formula, symmetry, case, observed, method, theoretical band gap [eV]
In3GaTe2S2, P3m1, -0.75% biaxial strain in the (0001) plane, -, PBE+D3(BJ), 0.39
Pb6SiO8, P63mc, -, -, r²SCAN, 2.71
Ta3V3GaGe, R3, at 20 GPa, -, GGA-PBEsol, 0.00
FePtPdNi, Pmmm, +1.5% biaxial strain in the (010) plane, -, LDA, 0.00
nickel(II) sulfide, R3m, on the lattice of NiSe, "unstrained NiS (hexagonal NiAs-type, low-temperature phase, P63/mmc): band gap = 0.15 eV (single crystal, optical reflectivity)", r²SCAN, 0.00
WSSe, R3m, "+1.5% biaxial strain in the (0001) plane, other dimensions held", "WSSe (R3m): optical gap = 1.77 eV (film, 1 layer, 295 K, micro-photoluminescence peak)", PBE0@PBE, 1.92
Hf4TiSe10, -, 2D sheet, -, LDA, 0.00
cubic perovskite CsCaF3, Pm-3m, -, -, TPSS, 7.35